Simulation summary

formula & symmetry & case & functional & remark & result & experiment \\
\hline
Mn3Pt & P63/mmc & +4.5% uniaxial strain along [1-100], other dimensions held & PBE & - & density of states at the Fermi level 0.517 states/eV per atom & - \\
RuPtAgAl & F$\bar{4}$3m, No. 216 & - & PBEsol & - & formation energy -0.15 eV/atom & - \\
GeBi$_{2}$Te$_{4}$ & R$\bar{3}$m, No. 166 & at 8 GPa & LDA & - & lowest optical phonon at the zone centre (negative if imaginary) 46.74 cm⁻¹ & - \\
rock-salt tin arsenide & - & - & PBEsol & - & volume 23.3 Å³/atom & - \\
RuAl$_{2}$ & I4/mmm, No. 139 & - & PBEsol & - & lowest optical phonon at the zone centre (negative if imaginary) 252.1 cm⁻¹ & - \\
Rb2PtF6 & P-3m1 & on the lattice of K2PtF6 & PBE & - & mean distance to the nearest neighbour 2.176 Å; mean distance from the Rb site to its 12 nearest neighbours 2.973 Å & - \\
Nb$_{3}$W$_{3}$Al$_{2}$ & R32, No. 155 & - & PBEsol & - & formation energy -0.12 eV/atom & - \\
NiAs-type NiTe & P63/mmc & -1.5% biaxial strain in the (0001) plane & PBEsol & - & lattice constant a 3.913 Å; lattice constant c 5.258 Å; density 8.876 g/cm³; mean distance to the nearest neighbour 2.614 Å; shortest distance from Te to its first shell of neighbours 2.614 Å; longest distance from Te to its first shell of neighbours 2.614 Å & unstrained NiTe (P63/mmc): a = 3.96, c = 5.35 Å (293 K); unstrained NiTe (imgreite, P63/mmc): density = 8.47 g/cm³ (calculated from X-ray cell) \\
hexagonal close-packed palladium & - & +2% biaxial strain in the (10-10) plane, other dimensions held & r2SCAN & - & density of states within about 0.2 eV of the Fermi level 2.240 states/eV per atom; energy relative to the unstrained cell 13.23 meV/atom; mean in-plane stress, positive in tension 6.736 GPa & - \\
MoVTe4 & P-6m2 & +1.5% biaxial strain in the (0001) plane, other dimensions held & rev-vdW-DF2 & - & net magnetic moment 0.15 μB/atom & - \\
NiAgAl2 & R3m & - & EAM (force field) & doubtful: it relaxed to a cell whose proportions differ from the given one's by over 8%; without LO-TO splitting & highest zone-center phonon frequency 287 cm-1 & - \\
Sn$_{2}$ScTaO$_{6}$ & P4/mmm, No. 123 & - & SevenNet-l3i5 (machine-learned potential) & - & lowest optical phonon at the zone centre (negative if imaginary) -188.2 cm⁻¹ & - \\
CsRbZrF$_{6}$ & P$\bar{3}$m1, No. 164 & P-3m1 order with 100% unlike pairs & PBE & - & mean electron effective mass 3.35 m_e & - \\
BaCaZr$_{2}$O$_{6}$ & Amm2, No. 38 & - & PBEsol & - & mean electron effective mass 0.78 m_e & - \\
MoS2 & - & sheet, +4.5% biaxial strain in its plane & PBE & without LO-TO splitting & highest zone-center phonon frequency 435 cm-1 & - \\
Au (gold) & - & - & LDA & - & density of states within about 0.2 eV of the Fermi level 0.280 states/eV per atom; mean Fermi velocity 13.46 10⁵ m/s; shear modulus (Hill average) 25.46 GPa; Young's modulus (Hill average) 73.25 GPa; elastic constant C11 216.7 GPa; elastic constant C12 189.2 GPa & shear modulus = 28 GPa (fcc, 293 K), Young's modulus = 81 GPa (fcc, 293 K), C11 = 192.3 GPa (fcc, 298 K), C12 = 157 GPa (fcc) \\
HfTiN$_{2}$ & P4/mmm, No. 123 & +0.8% uniaxial strain along [110] & PET-OMat-S (machine-learned potential) & - & volume 10.8 Å³/atom & - \\
RuCoNiAl$_{6}$ & Imm2, No. 44 & - & PET-OMat-S (machine-learned potential) & - & shear modulus (Hill average) 39.31 GPa; Young's modulus (Hill average) 105.9 GPa & - \\
tetragonal lead titanate & P4mm, No. 99 & +3% biaxial strain in the (001) plane & PET-OMat-S (machine-learned potential) & doubtful: it relaxed to a cell whose proportions differ from the given one's by over 8% & energy relative to the unstrained cell 10.62 meV/atom; mean in-plane stress, positive in tension 3.705 GPa & - \\
Zn$_{4}$SnSiO$_{8}$ & I$\bar{4}$, No. 82 & - & r2SCAN & - & calculated smallest direct gap 2.409 eV & - \\
Sc2PtZn & Fm-3m & - & PET-OMAD-S (machine-learned potential) & - & lowest optical phonon at the zone centre (negative if imaginary) 74.19 cm⁻¹ & - \\
NiAuSn6Bi2 & C2 & - & rev-vdW-DF2 & - & calculated band gap 0.00 eV & - \\
MgCdPb$_{2}$O$_{4}$ & Pm, No. 6 & - & PBE & - & calculated band gap 2.02 eV & - \\
BaZnOS (barium zinc oxysulfide) & Cmcm, No. 63 & -1% uniaxial strain along [100] & r2SCAN+D3(BJ)-ATM & - & volume 19.2 Å³/atom & unstrained BaZnOS (Cmcm): volume = 19.47 Å³/atom (240 K, diffraction) \\
Pd$_{2}$Au$_{3}$Ag & C2/m, No. 12 & +0.5% biaxial strain in the (001) plane & vdW-DF2 & - & density of states within about 0.2 eV of the Fermi level 0.365 states/eV per atom; energy relative to the unstrained cell 0.313 meV/atom; mean in-plane stress, positive in tension 0.570 GPa & - \\
La2Ni8ZnGa & P-6m2 & - & LDA & - & density of states within about 0.4 eV of the Fermi level 0.684 states/eV per atom & - \\
PAs & R3m & - & LDA & doubtful: it relaxed to a cell whose proportions differ from the given one's by over 8% & volume 17.9 Å³/atom & - \\
Na2LiS3 & Amm2 & +2% biaxial strain in the (001) plane & PBEsol & - & longest distance from S to its first shell of neighbours 2.155 Å; strain normal to the (001) plane -1.288 % & - \\
YAuSn & F$\bar{4}$3m, No. 216 & on the lattice of ScAuSn & WC & doubtful: the gap is so narrow that the bands may be crossed or inverted & calculated smallest direct gap 1.233 eV & - \\
ZrTiGe$_{2}$ & Amm2, No. 38 & +2% biaxial strain in the (001) plane, other dimensions held & LDA & - & mean distance to the nearest neighbour 2.672 Å; shortest distance from Zr to its first shell of neighbours 2.781 Å; longest distance from Zr to its first shell of neighbours 3.213 Å & - \\
HfSiSe (hafnium silicon selenide) & P4/nmm, No. 129 & +2% biaxial strain in the (001) plane & PBE+D3(BJ)-ATM+SOC & - & mean in-plane stress, positive in tension 4.633 GPa & - \\
GaAl2BAs4 & Cm & at 2 GPa & PBE & - & lattice constant a 27.00 Å; lattice constant b 3.771 Å; lattice constant c 6.561 Å; density 4.322 g/cm³; mean distance to the nearest neighbour 2.300 Å; shortest distance from Ga to its first shell of neighbours 2.390 Å & - \\